Formula	Space group	System	Theory	Remark	Result	experimental value
NiAgPt₅	R3m	-	SOGGA	-	density of states within about 0.2 eV of the Fermi level 1.508 states/eV per atom; spin polarisation near the Fermi level -22.21 %; largest spin moment on one atom 0.700 μB	-
La₂GeCl₂	R-3m	-	rev-vdW-DF2	-	volume 30.4 Å³/atom	-
In₂Al₄As₅Bi	P3m1	-	r²SCAN	-	bulk modulus 63 GPa	-
CrAu₃	I4/mmm	-	mBEEF	-	volume 16.4 Å³/atom	-
Fe₆Si	R-3m	at 2.5 GPa	r²SCAN	-	density of states within about 0.2 eV of the Fermi level 0.612 states/eV per atom; spin polarisation near the Fermi level -36.79 %; largest spin moment on one atom 2.539 μB	-
LiLuNiPb	F-43m	+1% biaxial strain in the (001) plane	GGA-PBEsol	-	volume 17.1 Å³/atom	-
CaLa₃Pt₂Si₂	P-1	-	r²SCAN	-	volume 25.6 Å³/atom	-
Cu₂ZnSnS₄ (CZTS)	Ama2	-	GGA-PBEsol	-	volume 19.5 Å³/atom	Cu2ZnSnS4 (I-4): volume 20.02 Å³/atom (293 K, diffraction)
mu-Mo₆Co₇	-	-	r²SCAN	-	lattice constant a 4.755 Å; lattice constant c 25.57 Å; density 9.833 g/cm³; mean distance to the nearest neighbour 2.469 Å	a = 4.77 Å (μ hR13)
NaScTa₂O₆	Fm-3m	-	MACE-MPA-0 (machine-learned potential)	-	longitudinal speed of sound in a polycrystal 6.467 km/s; transverse speed of sound in a polycrystal 2.979 km/s; elastic Debye temperature 428.9 K	-
CoTiN2	P3m1	-	r²SCAN	-	density 5.760 g/cm³; mean distance to the nearest neighbour 1.911 Å; lattice constant a 2.986 Å; lattice constant c 5.033 Å; mean distance from the Co site to its 4 nearest neighbours 1.890 Å	-
ordered In₀.₂₅Ga₀.₅Al₀.₂₅P	I-4	-	GGA-PBEsol	-	formation energy -0.39 eV/atom	-
MoCo₃Pt₄	I4/mmm	-	r²SCAN	-	density of states within about 0.2 eV of the Fermi level 0.696 states/eV per atom; spin polarisation near the Fermi level -29.63 %; largest spin moment on one atom 2.220 μB	-
CuIn6Sb2	P-62m	-	revTPSS	doubtful: it includes the strain energy of another functional's geometry	formation energy 0.04 eV/atom	-
NbWSe5	P21/m	-	rMGGAC	-	calculated band gap 0.00 eV	-
CaAgF₄	I4/mcm	-	SevenNet-l3i5 (machine-learned potential)	-	elastic constant C44 26.43 GPa; Poisson's ratio (Hill average) 0.327; longitudinal speed of sound in a polycrystal 4.893 km/s; transverse speed of sound in a polycrystal 2.481 km/s; elastic Debye temperature 340.3 K	-
Ga₄Al₃P₄As₃	Imm2	-	HSEsol+SOC	-	calculated band gap 1.69 eV	-
HfFeCo₄	F-43m	-	r²SCAN	-	density of states within about 0.2 eV of the Fermi level 0.753 states/eV per atom; spin polarisation near the Fermi level -44.19 %; largest spin moment on one atom 3.094 μB	-
La₈In₆AlTl	Fmm2	-	GGA-PBEsol	-	density of states within about 0.4 eV of the Fermi level 1.250 states/eV per atom	-
Mn2IrCo2PtAl2	P-4m2	-	r²SCAN	-	transverse speed of sound in a polycrystal 2.982 km/s; elastic Debye temperature 421.5 K	-
Co₂NiCu	P2₁/m	-1.5% uniaxial strain along [100]	HSE	doubtful: the cells may be in different spin or electronic states, so their differences needn't come from the stated change	density of states within about 0.2 eV of the Fermi level 0.247 states/eV per atom; spin polarisation near the Fermi level -19.09 %; largest spin moment on one atom 2.091 μB	-
RbCaSbCl6	P312	-	TASK	-	mean electron effective mass 2.14 m_e	-
WGe2	I4/mmm	+2.4% biaxial strain in the (110) plane, other dimensions held	optB88-vdW	-	density of states within about 0.2 eV of the Fermi level 0.371 states/eV per atom; mean Fermi velocity 4.447 10⁵ m/s; energy relative to the unstrained cell 20.66 meV/atom; mean in-plane stress, positive in tension 7.885 GPa	-
Nb₃TiGe₂Sn₂	P3m1	-	r²SCAN+SOC	-	density of states within about 0.2 eV of the Fermi level 0.471 states/eV per atom	-
BeCd₃S₄	I-42m	-	GGA-PBEsol	-	calculated smallest direct gap 1.624 eV	-
InAuAs₂	C2/m	-1.6% biaxial strain in the (001) plane	PET-OMat-S (machine-learned potential)	-	volume 23.0 Å³/atom	-
HfFeSb	P6₃mc	-	SevenNet-0 (machine-learned potential)	-	formation energy -0.42 eV/atom	-
TiRh₄Al₅	P4/mmm	-0.75% biaxial strain in the (001) plane	r²SCAN	-	volume 13.7 Å³/atom	-
RbKZrCl6	I-4	-	r²SCAN	-	bulk modulus 13 GPa	-
Fe₂CoNi₄	Imm2	-	GAM	-	net magnetic moment 1.43 μB/atom	-
CrNi₂In	Pm-3m	-	MACE-MPA-0 (machine-learned potential)	-	bulk modulus 131 GPa	-
Mg₃Cd₃Se₄Te₂	P3m1	-	GGA-PBEsol	without LO-TO splitting	highest zone-center phonon frequency 314 cm-1	-